First-principles data

We ran r2SCAN+rVV10 on NbReMo2Se8 in Pmm2, no. 25 and found that its volume is 20.6 Å³/atom.
When zincblende ZnS (biaxially strained by +1.6% in the (110) plane) is calculated with vdW-DF3-opt1, the volume is 19.7 Å³/atom. In the lab, unstrained ZnS (F-43m) shows a volume of 19.78 Å³/atom (diffraction).
We ran rMS-RPBEl on Cs2TaSI5 in I4mm, no. 107 and found that its volume is 53.2 Å³/atom.
When PdAuAgIn in Pmmm is calculated with r2SCAN, the volume is 17.4 Å³/atom.
We ran r2SCAN on SrVAsO6 in P312 and found that its volume is 12.7 Å³/atom.
When La4Pd2Zn2BC in I4/mmm is calculated with PET-MAD-S 1.6 (machine-learned potential), the volume is 23.2 Å³/atom.
We ran PBE0 on KNaAg2C4N4 in P2/m, no. 10 (under 4 GPa pressure) and found that its volume is 16.5 Å³/atom.
When Al4PAsSb2 in R3m is calculated with r2SCAN+rVV10, the volume is 25.2 Å³/atom.
When NiAuCu2 in R3m is calculated with PET-OMat-S (machine-learned potential), the volume is 13.3 Å³/atom.
We ran rev-vdW-DF2 on rocksalt NaF and found that its volume is 12.6 Å³/atom. Experiment gives it a volume of 12.44 Å³/atom (303 K, diffraction).
We ran PBEsol on Bi2O2Te in I4/mmm (+2% uniaxial strain along [001]) and found that its volume is 20.1 Å³/atom.
When In4AlP4As in Imm2, no. 44 is calculated with r2SCAN+D3(BJ), the volume is 24.8 Å³/atom.
When Sn2WMoS8 in P3m1 is calculated with rVV10, the volume is 20.8 Å³/atom.
We ran vdW-DF on Zr4SnC2Se in P-6m2, no. 187 and found that its volume is 18.1 Å³/atom.
We ran HSE06+D3(BJ) on HfCl3Br in Pmn2_1, no. 31 and found that its volume is 32.4 Å³/atom.
We ran PBEsol on NaAcPb2Se4 in I4/mmm, no. 139 and found that its volume is 28.8 Å³/atom.